When K2Na2GeO4 (space group C2/m) is calculated with evGW0@r²SCAN, the computed min. direct gap is 2.374 eV.

We ran DFT-HSE06 on CaMg2P2 (space group P-3m1, No. 164) (-1.2% uniaxial strain along [0001]) and found that its computed min. direct gap is 3.204 eV.

When IGZO (InGaZnO4) (space group R3m, No. 160) (+2% uniaxial strain along [0001], other dimensions held) is calculated with PBEsol0, the computed min. direct gap is 3.482 eV. Experimentally, unstrained InGaZnO4 (R-3m) has a band gap of 3.5 eV (single crystal).

When Ga4O8Sn (space group C2/m, No. 12) is calculated with PBEsol+D3(BJ), the computed min. direct gap is 2.204 eV.

We ran MS2 on LiVTe2 (space group P63/mmc) (-1% biaxial strain in the (0001) plane) and found that its computed min. direct gap is 0.551 eV.

We ran B1WC on AgBr6Fr2Lu (space group Fm-3m, No. 225) (+0.75% uniaxial strain along [110]) and found that its computed min. direct gap is 4.406 eV.

When AsBe2P3Sn2 (space group C2, No. 5) (-1.2% biaxial strain in the (001) plane) is calculated with DFT-HSE06, the computed min. direct gap is 1.614 eV.

We ran DFT-PBEsol on HfNb2O10W (space group P4mm, No. 99) and found that its computed min. direct gap is 1.611 eV.

We ran DD-r²SCANH on ceria (CeO2) (+1% biaxial strain in the (001) plane) and found that its computed min. direct gap is 3.317 eV. Experimentally, unstrained CeO2 (fluorite, Fm-3m) has a smallest direct gap of 3.37 eV (powder, diffuse reflectance).

We ran r²SCAN+D3(BJ) on Mo3SSe7W (space group P3m1, No. 156) (at 6 GPa) and found that its computed min. direct gap is 1.117 eV.

We ran LAK on chalcopyrite zinc germanium arsenide (space group I-42d, No. 122) (+1.2% biaxial strain in the (001) plane) and found that its computed min. direct gap is 0.851 eV. Experiment gives unstrained ZnGeAs2 (I-42d) a band gap of 1.15 eV.

We ran DFT-HSE06 on Ge2NiPtTi2 (space group R3m, No. 160) (-2% uniaxial strain along [0001]) and found that its computed min. direct gap is 1.703 eV.